Simulation summary

Calculations on GaIr4Zr (No. 216) with PBEsol yield a DOS within ~0.2 eV of EF of 0.975 states/eV per atom.
Calculations on Nb3RuCN2 (I4mm) (at 2 GPa) with PBE yield a DOS within ~0.2 eV of EF of 0.589 states/eV per atom.
With AM05, we obtain for CoFePd (No. 156) a DOS within ~0.2 eV of EF of 1.208 states/eV per atom, an average electron speed at the Fermi level of 2.355 10⁵ m/s, a degree of spin polarisation around EF of -71.77 % and a largest on-site spin moment of 2.692 μ_B.
With vdW-DF, we obtain for ZrW3C4 (R-3m) (on the lattice of ZrNb3C4) a DOS within ~0.2 eV of EF of 0.509 states/eV per atom.
Calculations on MoNbRu4Ti2 (No. 47) with WC yield a DOS within ~0.2 eV of EF of 0.883 states/eV per atom.
Calculations on Se3Te (No. 123) (uniaxial [001] strain of +1.6%, laterally clamped) with LDA yield a DOS within ~0.2 eV of EF of 0.504 states/eV per atom and a uniaxial stress (tension positive) of 2.015 GPa.
Calculations on silver gallium oxide (No. 160) with LDA (remark: doubtful) yield a DOS within ~0.2 eV of EF of 0.195 states/eV per atom.
With PBEsol, we obtain for AsFe3P2Rh3 (No. 6) a DOS within ~0.2 eV of EF of 0.737 states/eV per atom, a degree of spin polarisation around EF of -77.74 % and a largest on-site spin moment of 2.353 μ_B.
With PBE, we obtain for BaIr2P2 (No. 139) a DOS within ~0.2 eV of EF of 0.506 states/eV per atom.
With r2SCAN, we obtain for AlGa2PSb2 (No. 156) (+2.25% (0001) biaxial strain) a DOS within ~0.2 eV of EF of 0.038 states/eV per atom, a strain energy of 10.22 meV/atom and an average in-plane normal stress (+ tensile, − compressive) of 2.711 GPa.
Calculations on full-Heusler Co2GeMn (lattice parameters set to MnCo2Si values) with WC yield a DOS within ~0.2 eV of EF of 0.300 states/eV per atom, an average electron speed at the Fermi level of 5.284 10⁵ m/s, a degree of spin polarisation around EF of 95.90 % and a largest on-site spin moment of 2.872 μ_B. Experimentally, unstrained Co2GeMn (Fm-3m) has an ordered moment of 3.25 μB (for Mn, XMCD).
Calculations on CdCrTe2 (No. 160) (lattice parameters set to CrMnTe2 values) with PBE yield a DOS within ~0.2 eV of EF of 0.480 states/eV per atom, an average electron speed at the Fermi level of 3.574 10⁵ m/s, a degree of spin polarisation around EF of 100 % and a largest on-site spin moment of 3.639 μ_B.
With PBE, we obtain for CoOPtSe (No. 160) ([11-20] axis strained uniaxially by -3%) a DOS within ~0.2 eV of EF of 0.471 states/eV per atom, an average electron speed at the Fermi level of 3.001 10⁵ m/s, a strain energy of 4.581 meV/atom and a uniaxial stress (tension positive) of -3.405 GPa.
With PBEsol, we obtain for Ge4TaTi (No. 22) a DOS within ~0.2 eV of EF of 0.326 states/eV per atom.
Calculations on INi2P (No. 187) with PBE+D2 yield a DOS within ~0.2 eV of EF of 0.824 states/eV per atom and an average electron speed at the Fermi level of 3.468 10⁵ m/s.
With PBEsol, we obtain for MoNaOS (No. 160) (+1% (0001) biaxial strain) a DOS within ~0.2 eV of EF of 0.409 states/eV per atom, an average electron speed at the Fermi level of 4.470 10⁵ m/s, a strain energy of 1.785 meV/atom and an average in-plane normal stress (+ tensile, − compressive) of 2.172 GPa.